Calculated properties

| Formula | Space group | System | observed | Theory | Remark | Result |
|---|---|---|---|---|---|---|
| LaYO2F2 | P4mm | - | - | DFT-r2SCAN | - | mean atomic volume 14.7 Å³/atom |
| RbICl | P1 | constrained to the KICl lattice | - | DFT-r2SCAN | without LO-TO splitting | maximum zone-center phonon frequency (no LO-TO splitting) 270 cm^-1 |
| Hf$_{2}$Ta$_{3}$Rh | R$\bar{3}$m | - | - | DFT (LDA) | - | mean density of states in a window of roughly ±0.2 eV centred on E$_{F}$ 0.496 states/eV per atom |
| CaTiAu$_{2}$Ge | I$\bar{4}$m2 | - | - | optB88-vdW | - | calculated energy gap 0.00 eV |
| delafossite AgAlO$_{2}$ | R$\bar{3}$m | - | band gap 3.2 eV (3-layer polytype, powder, diffuse reflectance) | DD-RSH-CAM | - | calculated energy gap 3.45 eV |
| InGaSSe | P6$_{3}$mc | shear strain of +2.25% between the [1$\bar{1}$00] and [0001] directions | - | DFT-r2SCAN | - | calculated energy gap 1.20 eV |
| InGa4P4Sb | R3m | - | - | r2SCAN+D4+SOC | doubtful: the gap is so narrow that the bands may be crossed or inverted | calculated minimum direct band gap 0.025 eV |
| LiNbO3-type MgTiO3 | R3c | -1% biaxial strain in the (10-10) plane | unstrained MgTiO3 (R-3): volume 10.26 Å³/atom (diffraction) | DFT-r2SCAN | - | mean atomic volume 10.1 Å³/atom |
| K$_{3}$Ta$_{2}$BiO$_{9}$ | P$\bar{3}$m1 | +0.75% equibiaxial strain in (0001) | - | HISS | - | min. optical phonon freq. at Γ (imag. as negative) 144.5 cm^-1 |
| KRb3Pd2H4 | Amm2 | -1.6% uniaxial strain along [010] | - | DFT-r2SCAN | - | E(ε) − E(0) 0.668 meV atom⁻¹; stress along the uniaxial loading direction (positive for tension) -0.594 GPa |
| Cd$_{2}$Pb$_{2}$S$_{3}$Te | R3m | - | - | GW (G0W0@r2SCAN) | - | calculated minimum direct band gap 1.644 eV |
| Pd2AuCu3 | P4/mmm | - | - | MACE-MPA-0 (machine-learned potential) | - | formation energy -0.11 eV atom⁻¹ |
| ZrRuCo$_{2}$C | P4/mmm | - | - | HISS | - | mean atomic volume 11.7 Å³/atom |
| WPtCu | P4/nmm | - | - | LAK | - | mean density of states in a window of roughly ±0.2 eV centred on E$_{F}$ 0.417 states/eV per atom |
| Si3C | P-4m2 | +0.8% biaxial strain in the (001) plane | - | GFN1-xTB (tight binding) | - | calculated energy gap 0.00 eV |
| HfTi$_{3}$S$_{3}$Se$_{5}$ | P3m1 | - | - | r2SCAN+D3(BJ) | - | elastic modulus C$_{33}$ 41.67 GPa; elastic modulus C$_{44}$ 12.78 GPa; Poisson's ratio (Voigt–Reuss–Hill average) 0.216 |
| KCdSbI5Br | P1 | - | - | DFT-PBEsol | - | formation energy -0.89 eV atom⁻¹ |
| Zn$_{3}$Te$_{2}$Se | Immm | - | - | DFT-PBEsol | - | mean density of states in a window of roughly ±0.2 eV centred on E$_{F}$ 0.391 states/eV per atom; Hill-averaged shear modulus G$_{H}$ 30.66 GPa; Hill-averaged Young's modulus 79.91 GPa; Poisson's ratio (Voigt–Reuss–Hill average) 0.303; longitudinal sound velocity v$_{l}$ (polycrystalline) 3.963 km/s; polycrystalline shear wave velocity 2.106 km/s |
| tetra-auricupride (AuCu) | - | +2% [110] uniaxial strain, lateral dimensions fixed | - | DFT-HSE06 | - | calculated energy gap 0.00 eV |
| CaPdGa$_{2}$Si | I4mm | - | - | DFT-PBEsol | - | mean atomic volume 18.2 Å³/atom |
| TiHfSb | I4/mmm | constrained to the TiTaSb lattice | - | WC | - | mean density of states in a window of roughly ±0.2 eV centred on E$_{F}$ 1.004 states/eV per atom |
| Hf$_{2}$Zr$_{2}$S$_{3}$Se$_{5}$ | P3m1 | - | - | HSE06+D3(BJ) | - | calculated minimum direct band gap 1.638 eV; direction-averaged hole mass m$_{h}$ (harmonic mean) 0.274 m_e |
| BaSiF$_{6}$ | Fm$\bar{3}$m | - | - | DFT (LDA) | - | min. optical phonon freq. at Γ (imag. as negative) -27.99 cm^-1; ε$_{∞}$ (isotropic average) 1.850; static refractive index n(0) averaged over directions 1.360; optical anisotropy Δn (n$_{e}$ − n$_{o}$) 0.000 |
| InSnSb$_{2}$ | R$\bar{3}$m | - | - | HISS | without LO-TO splitting | maximum zone-center phonon frequency (no LO-TO splitting) 127 cm^-1 |